Calculated properties

crystal  space group  system  functional  remark  result  expt.
BeZn2CdTe4  P-42m  -  r2SCAN  -  static permittivity 10.2  -
tetragonal Au3ZnTa4Zr4  No. 107  -  HSE06  -  volume 19.0 Å³/atom  -
hexagonal CuBaP  No. 194  -  r2SCAN  -  lowest optical phonon at the zone centre (negative if imaginary) 72.35 cm⁻¹  -
zinc-blende AlP  F-43m  -2.4% biaxial strain in the (111) plane  r2SCAN  -  volume 19.8 Å³/atom  -
rhombohedral GaS  No. 166  -  r2SCAN+D3(BJ)  without LO-TO splitting  top optical phonon 371 cm-1  GaS (3R rhombohedral R-3m): highest zone-centre phonon 362 cm⁻¹ (film, Raman)
hexagonal CuSrSb  No. 194  -  PBEsol  -  volume 25.2 Å³/atom  -
triclinic ordered BaTeSe0.5S0.5  No. 1  -1.2% (001) biaxial strain  MS0  -  energy relative to the unstrained cell 2.285 meV/atom; mean in-plane stress, positive in tension -0.769 GPa  -
rhombohedral PdRaBr6  No. 166  lattice parameters set to RaPdCl6 values  r2SCAN  -  mean distance to the nearest neighbour 2.560 Å; mean distance from the Br site to its first shell of neighbours 2.450 Å  -
orthorhombic CdCuKS2  No. 67  -  PBEsol  -  calculated band gap 1.89 eV  -
Mg2HfO4  C2/m  -0.75% biaxial strain in the (100) plane  PBEsol  -  energy relative to the unstrained cell 1.142 meV/atom; mean in-plane stress, positive in tension -1.922 GPa  -
trigonal ordered Sn0.25Si0.25Ge0.5  No. 156  P = 1.5 GPa  HSE12s  -  density of states within about 0.2 eV of the Fermi level 0.015 states/eV per atom  -
rhombohedral LaFClI  No. 160  -  HSE06+D3  without LO-TO splitting  top optical phonon 300 cm-1  -
tetragonal ZnCu2CdBa  No. 119  -  r2SCAN+SOC  -  energy of formation -0.06 eV/atom  -
cubic Ga4ZrSc  No. 216  -  MACE-MPA-0 (machine-learned potential)  without LO-TO splitting  top optical phonon 273 cm-1  -
trigonal Al5GaN6  No. 156  -3% uniaxial deformation along [0001]  PBEsol  without LO-TO splitting  top optical phonon 877 cm-1  -
tetragonal Cu2MgGeSe4  No. 121  +3% uniaxial deformation along [001]  HSE06  -  volume 23.0 Å³/atom  -
orthorhombic Mn3MgSTe3  No. 38  -  r2SCAN  not the ground state  energy of formation -0.78 eV/atom  -
GaAl4N5  R3m  -  r2SCAN  doubtful  lattice thermal conductivity along the c axis at 300 K 62.22 W/(m K)  -
rock salt SnP  No. 225  -  LDA  -  density of states within about 0.2 eV of the Fermi level 0.305 states/eV per atom; mean Fermi velocity 14.48 10⁵ m/s  -
orthorhombic IrTaHf2O8  No. 35  -  r2SCAN  without LO-TO splitting  top optical phonon 814 cm-1  -
TaNbGe  Fmmm  +2% uniaxial strain along [001], other dimensions held  SevenNet-0 (machine-learned potential)  without LO-TO splitting  top optical phonon 236 cm-1  -
CoSi2  I4/mcm  at 4.5 GPa  HSE06  without LO-TO splitting  top optical phonon 462 cm-1  -
tetragonal B2PAs  No. 122  -1.5% uniaxial deformation along [110]  HSE06  -  calculated band gap 1.79 eV  -
monoclinic MgCa3PAsI2  No. 6  -  HISS+SOC  -  calculated band gap 2.33 eV  -